{"compound": "Mn2CrTe6", "space_group": "C2/m", "method": "r2SCAN+rVV10", "density of states within about 0.2 eV of the Fermi level [states/eV per atom]": 0.344, "spin polarisation near the Fermi level [%]": 48.62, "largest spin moment on one atom [μB]": 3.524}
{"compound": "Rb3AuGe4", "space_group": "Pmmn", "system": "in the unit cell of Cs3AuGe4", "method": "DFT (r2SCAN)", "mean distance to the nearest neighbour [Å]": 2.952, "mean distance from the Rb site to its 12 nearest neighbours [Å]": 3.947}
{"compound": "Ti2Mn2Ir2GaSi", "space_group": "C222", "system": "spins up-up-down", "method": "SOGGA11", "volume [Å³/atom]": 13.7}
{"compound": "beta-GaSe", "space_group": "P63/mmc", "system": "+2% uniaxial strain along [11-20]", "method": "SCAN0", "calculated smallest direct gap [eV]": 2.573, "measured": "unstrained GaSe (P63/mmc): smallest direct gap = 1.97 eV (powder, diffuse reflectance)"}